{"compound": "trigonal Se", "space_group": "P3_121, no. 152", "expt.": "volume 27.10 Å³/atom (diffraction)", "method": "r2SCAN+D3(BJ)", "cell volume per atom [Å3/atom]": 27.0}
{"compound": "wurtzite BeS", "system": "under biaxial strain of -1.5% in the (11-20) plane", "method": "LDA", "cell volume per atom [Å3/atom]": 13.6}
{"compound": "Sr3Lu2O5Te", "space_group": "P4/mmm", "method": "HSE06", "cell volume per atom [Å3/atom]": 19.0}
{"compound": "WN2 (tungsten nitride)", "space_group": "Fd-3m, no. 227", "system": "under biaxial strain of +1.2% in the (001) plane", "expt.": "unstrained WN2 (R-3m): volume 13.18 Å³/atom (diffraction)", "method": "LDA", "cell volume per atom [Å3/atom]": 25.0}